DFT results

According to PBE+D3(BJ), tungsten molybdenum oxide (W3MoO8) [Imm2] has a volume per atom of 11.5 Å³ per atom.
According to PBEsol, the (010) Zn2BeS2Te surface [Imm2] (3.9-Å-thick slab) has an ionisation energy of 4.71 eV.
According to r²SCANh, BiBaO2Cl [Cmcm] has a calculated smallest valence-to-conduction band gap at the same k-point of 4.532 eV. Experiment gives it a band gap of 3.71 eV (powder, UV-vis diffuse reflectance).
At the LDA level, the (001) BaCO3 surface [Pnma] (8.9-Å-thick slab) shows a calculated band-gap energy of 3.62 eV.
At the PBE level, O substituting for N in ScInN2 [R-3m] (1 in 14) (remark: doubtful: it includes the strain energy of another functional's geometry) shows a substitution energy E_sub of -1.68 eV.
At the LDA level, tin germanide (SnGe5) [P3m1] shows a N(E) within ~0.4 eV of E_F of 0.069 states/eV per atom.
At the PBEsol level, neutral nitrogen at an interstitial site in hafnium sulfide (Hf2S) [P63/mmc] (24-atom host supercell) shows a N(E) within ~0.4 eV of E_F of 0.398 states/eV per atom.
At the PBE level, O substituting for N in HfWN2 [P-6m2] (1 in 18) shows a substitution energy E_sub of -0.21 eV.